First-principles data

Experimentally, unstrained NaNbO3 (Pbcm) has a smallest direct gap of 4.45 eV (295 K, spectroscopic ellipsometry). HSE06@PBE gives ilmenite sodium niobate (under uniaxial strain of +1% in the [11-20] direction) a theoretical minimum direct band gap of 5.988 eV.

HSE06@PBE gives GeSiO4 (space group Cm) (-2% (100) biaxial strain) a theoretical minimum direct band gap of 6.293 eV.

PBE0 predicts that KBiZrTiO6 (space group Cm) has a theoretical minimum direct band gap of 5.295 eV.

r²SCAN gives Mg4ZnCdO6 (space group Pm) a theoretical minimum direct band gap of 3.193 eV.

r²SCAN predicts that an isolated sheet of SnPt2Te6 has a theoretical minimum direct band gap of 0.900 eV.

GW (G₀W₀@PBE) gives LaYO3 (lanthanum yttrium oxide) (space group P3m1) a theoretical minimum direct band gap of 6.098 eV.

As measured, GaAlO3 (alloy, R-3c) has a band gap of 6.45 eV (film, XPS energy-loss onset). LDA predicts that GaAlO3 (space group Cm) (-3% (010) biaxial strain) has a theoretical minimum direct band gap of 3.206 eV.

PBE gives Al4TeSeS2 (space group P3m1) (+1.5% (0001) biaxial strain, out-of-plane dimension fixed) a theoretical minimum direct band gap of 1.237 eV.

HSE06@PBE predicts that InGa5P5As (space group P3m1) (under uniaxial strain of +2% in the [0001] direction) has a theoretical minimum direct band gap of 1.302 eV.

PBE0@PBE gives Ga4P3As (space group Amm2) a theoretical minimum direct band gap of 2.622 eV.

HSE03 gives La2YAlO6 (space group P4/mmm) (same cell size and shape as La2ScAlO6) a theoretical minimum direct band gap of 2.623 eV.

Experiment gives unstrained SiC (3C, F-43m) a smallest direct gap of 6.0 eV (298 K). GW (G₀W₀@LDA) predicts that 3C-SiC (space group F-43m) (+2.4% uniaxial strain along [001]) has a theoretical minimum direct band gap of 5.679 eV.